Calculated properties

| Formula | Symmetry | measured | Theory | Remark | Result |
|---|---|---|---|---|---|
| rhombohedral LaNiO3 | - | - | DFT (PBEsol) | - | density of states within about 0.4 eV of the Fermi energy 0.390 states/eV per atom; degree of spin polarisation around E_F -11.41 %; maximum local spin moment 0.197 μ_B |
| W4Si3Ge | C2/m | - | PET-MAD-S 1.6 (machine-learned potential) | - | heat of formation 0.11 eV atom⁻¹ |
| MgLaCuAu | R3m | - | PET-MAD-S 1.6 (machine-learned potential) | - | heat of formation -0.48 eV atom⁻¹ |
| PtCdAgZn | P4mm | - | AM05 | - | heat of formation -0.15 eV atom⁻¹ |
| PbCd4Te2Se3 | Cm | - | GAM | - | theoretical E_g 1.08 eV |
| NaInTe2 | C2 | NaInTe2 (I4/mcm): volume = 31.53 Å³/atom (diffraction) | r2SCAN meta-GGA | - | cell volume per atom 33.2 Å3/atom |
| Na4Br2IClF4 | Amm2 | - | r2SCAN+SOC | - | theoretical E_g 1.94 eV |
| Ir5In | P-62m | - | HSE06 hybrid DFT | doubtful: it includes the strain energy of another functional's geometry | heat of formation 0.07 eV atom⁻¹ |
| SiH3Br | Pmn2_1 | - | HSE06+D3 | - | a-axis lattice constant 7.304 Å; lattice constant b 5.870 Å; unit-cell edge length c 4.595 Å; mass density 1.872 g/cm3; average nearest-neighbor distance ⟨d_NN⟩ 1.625 Å |
| RbTaSI4 | C2 | - | r2SCAN+D3(BJ) | doubtful | harmonic mean of the directional hole effective masses 1.260 m0 |
| HfSi2 | P6_222 | HfSi2 (Cmcm): volume = 16.23 Å³/atom (diffraction) | DFT (PBEsol) | - | cell volume per atom 15.8 Å3/atom |
| LiTlCl2 | Cmcm | - | r2SCAN+rVV10+SOC | - | cell volume per atom 24.9 Å3/atom |
| K6PbGeSe6 | Cm | - | PET-MAD-S 1.6 (machine-learned potential) | - | B_0 17 GPa |
| LiAg2Ge | Fm-3m | - | AM05 | - | theoretical E_g 0.00 eV |
| MgHfAu2 | Fm-3m | - | DFT (PBEsol) | - | heat of formation -0.59 eV atom⁻¹ |
| SmAg2In | I4/mmm | - | r2SCAN meta-GGA | - | theoretical E_g 0.00 eV |